DFT results

Formula & Space group & Case & Functional & Result & expt. \\
\hline
C8H10 & P21/c & - & HSE06+D3 & unit-cell parameter a 5.490 Å; lattice constant b 14.64 Å; c lattice constant 8.731 Å; volumetric mass density 1.122 g cm⁻³; mean distance to the closest neighbouring atom 1.104 Å; β angle of the conventional unit cell 116.4 deg & a = 5.614, b = 14.97 Å (160 K, X-ray diffraction, on the paper's own axes) \\
ordered Zr0.5Ti0.5Pd & P4/mmm & (001) biaxial strain, ε = -1.5% & DFT (r2SCAN) & unit-cell parameter a 3.055 Å; c lattice constant 7.197 Å; volumetric mass density 8.701 g cm⁻³; mean distance to the closest neighbouring atom 2.736 Å; d_min(Zr–first shell) 2.983 Å; maximum first-shell Zr–neighbour separation r_max 3.055 Å & - \\
C30H32N2O2 & P-1 & at a pressure of 3 GPa & r2SCAN+D3(BJ) & unit-cell parameter a 7.093 Å; c lattice constant 9.483 Å; volumetric mass density 1.554 g cm⁻³; mean distance to the closest neighbouring atom 1.147 Å; d_min(H–first shell) 1.079 Å; maximum first-shell H–neighbour separation r_max 1.094 Å & - \\
AsS & C2/c & at a pressure of 1.5 GPa & rev-vdW-DF2 & unit-cell parameter a 9.791 Å; lattice constant b 8.533 Å; c lattice constant 9.007 Å; volumetric mass density 3.891 g cm⁻³; mean distance to the closest neighbouring atom 2.276 Å; d_min(As–first shell) 2.272 Å & AsS (beta (high-temperature polymorph), monoclinic C2/c): a = 9.962, b = 9.313, c = 8.871 Å (single crystal, single-crystal X-ray diffraction, on the paper's own axes); AsS (pararealgar, P21/c) at ambient pressure: density = 3.5 g/cm³ (from X-ray cell) \\
AgZnTe2 & I-42d & uniaxial strain ε = -1.5% along [110] & DFT (r2SCAN) & unit-cell parameter a 6.229 Å; c lattice constant 12.22 Å; volumetric mass density 6.002 g cm⁻³; mean distance to the closest neighbouring atom 2.654 Å; d_min(Te–first shell) 2.628 Å; maximum first-shell Te–neighbour separation r_max 2.734 Å & - \\
TiHf2NbO8 & Cm & uniaxial strain ε = +2.4% along [001] & DFT (r2SCAN) & unit-cell parameter a 10.77 Å; lattice constant b 3.922 Å; c lattice constant 8.066 Å; volumetric mass density 6.564 g cm⁻³; mean distance to the closest neighbouring atom 2.011 Å; d_min(Nb–first shell) 1.994 Å & - \\
WAl8 & I4/mmm & - & DFT (r2SCAN) & unit-cell parameter a 8.693 Å; c lattice constant 3.721 Å; volumetric mass density 4.721 g cm⁻³; mean distance to the closest neighbouring atom 2.726 Å; d_min(W–first shell) 2.721 Å; maximum first-shell W–neighbour separation r_max 2.831 Å & - \\
Gd2MoO2 & I4/mmm & uniaxial strain ε = +2% along [001] & DFT-PBEsol & unit-cell parameter a 3.865 Å; c lattice constant 12.84 Å; volumetric mass density 7.663 g cm⁻³; mean distance to the closest neighbouring atom 2.483 Å; d_min(O–first shell) 2.248 Å; maximum first-shell O–neighbour separation r_max 2.248 Å & - \\
Sr2Cr3As2O2 & I4/mmm & spins ferromagnetic & DFT-PBEsol & unit-cell parameter a 3.951 Å; c lattice constant 18.61 Å; volumetric mass density 5.868 g cm⁻³; mean distance to the closest neighbouring atom 2.312 Å & Sr2Cr3As2O2 (tetragonal Sr2Mn3As2O2-type, I4/mmm): a = 4.008, c = 18.83 Å (300 K, powder XRD Rietveld refinement) \\
V2Cr2C3 & C2/m & +1% biaxial strain in the (001) plane & DFT (r2SCAN) & unit-cell parameter a 9.732 Å; lattice constant b 2.925 Å; c lattice constant 5.009 Å; volumetric mass density 5.815 g cm⁻³; mean distance to the closest neighbouring atom 1.969 Å; d_min(C–first shell) 1.947 Å & - \\
La4PdO7 & C2/m & uniaxial strain ε = -1.5% along [100] & DFT (r2SCAN) & unit-cell parameter a 13.20 Å; lattice constant b 4.083 Å; c lattice constant 9.321 Å; volumetric mass density 6.959 g cm⁻³; mean distance to the closest neighbouring atom 2.235 Å; d_min(O–first shell) 2.022 Å & La4PdO7 (C2/m): a = 13.469, b = 4.026, c = 9.448 Å (diffraction, on the paper's own axes) \\
Hf2GaN & R-3m & - & DFT (r2SCAN) & unit-cell parameter a 3.196 Å; c lattice constant 20.72 Å; volumetric mass density 11.98 g cm⁻³; mean distance to the closest neighbouring atom 2.393 Å; d_min(N–first shell) 2.235 Å; maximum first-shell N–neighbour separation r_max 2.235 Å & - \\
Al3GaBP5 & Cm & uniaxial strain ε = -1% along [001] & hybrid DFT (HSE06) & unit-cell parameter a 19.52 Å; lattice constant b 3.718 Å; c lattice constant 5.255 Å; volumetric mass density 2.859 g cm⁻³; mean distance to the closest neighbouring atom 2.208 Å; d_min(B–first shell) 1.982 Å & - \\
famatinite Cu3SbS4 & I-42m & uniaxial strain ε = +0.5% along [001] & DFT (r2SCAN) & unit-cell parameter a 5.360 Å; c lattice constant 10.80 Å; volumetric mass density 4.719 g cm⁻³; mean distance to the closest neighbouring atom 2.308 Å; d_min(Sb–first shell) 2.439 Å; maximum first-shell Sb–neighbour separation r_max 2.439 Å & unstrained Cu3SbS4 (famatinite, I-42m): a = 5.38, c = 10.76 Å, density = 4.52 g/cm³ \\
C4H9N7 & P21/m & at 8 GPa & r2SCAN+D3(BJ) & unit-cell parameter a 6.562 Å; lattice constant b 5.698 Å; c lattice constant 7.322 Å; volumetric mass density 1.883 g cm⁻³; mean distance to the closest neighbouring atom 1.127 Å; d_min(H–first shell) 1.017 Å & C4H9N7 (P21/m): a = 7.004, b = 7.018, c = 7.719 Å (single crystal, 273.15 K, single-crystal X-ray diffraction, on the paper's own axes) \\
C9H8BrNO2 & P-1 & at 8 GPa & HSE06+D3 & unit-cell parameter a 6.398 Å; lattice constant b 6.081 Å; c lattice constant 9.225 Å; volumetric mass density 2.389 g cm⁻³; mean distance to the closest neighbouring atom 1.178 Å; d_min(H–first shell) 1.072 Å & C9H8BrNO2 (P-1): a = 6.979, b = 7.412, c = 9.766 Å (single crystal, 296 K, single-crystal X-ray diffraction, on the paper's own axes) \\